HSE06+D3 run on NaI (Fm-3m) finished: volume = 31.0 Å³ per atom; vs experiment: volume 33.90 Å³/atom (diffraction)
vdW-DF3-opt2 run on zabuyelite (Li2CO3) (C2/c) finished: volume = 9.7 Å³ per atom; vs experiment: volume 9.74 Å³/atom (diffraction)
MS2 run on ilmenite CoTiO3 finished: volume = 10.2 Å³ per atom; vs experiment: volume 10.27 Å³/atom (diffraction)
GGA-PBEsol run on NaInSe2 (R-3m) finished: volume = 23.8 Å³ per atom; vs experiment: volume 23.79 Å³/atom (diffraction)
r2SCAN meta-GGA run on α-SrAl2O4 finished: volume = 13.7 Å³ per atom; vs experiment: volume 13.71 Å³/atom (diffraction)
r2SCAN+D4 run on rhombohedral SbI3 finished: volume = 42.2 Å³ per atom; vs experiment: volume 42.20 Å³/atom (diffraction)
PBE+D3 run on K2EuSiSe5 (P21/c) finished: volume = 27.4 Å³ per atom; vs experiment: volume 28.44 Å³/atom (171 K, diffraction)
revPBE run on HoN (Fm-3m) finished: volume = 14.7 Å³ per atom; vs experiment: volume 14.44 Å³/atom (diffraction)
RPBE run on B1 CdO finished: volume = 14.0 Å³ per atom; vs experiment: volume 12.94 Å³/atom (diffraction)
vdW-DF3-opt2 run on Pb2NbO2(SeO3)2Cl (P21) finished: volume = 16.4 Å³ per atom; vs experiment: volume 16.40 Å³/atom (293 K, diffraction)
SCAN run on KOH (P21/c) finished: volume = 13.3 Å³ per atom; vs experiment: volume 14.04 Å³/atom (diffraction)
r2SCAN meta-GGA run on RuGa2 (Fddd) finished: volume = 14.0 Å³ per atom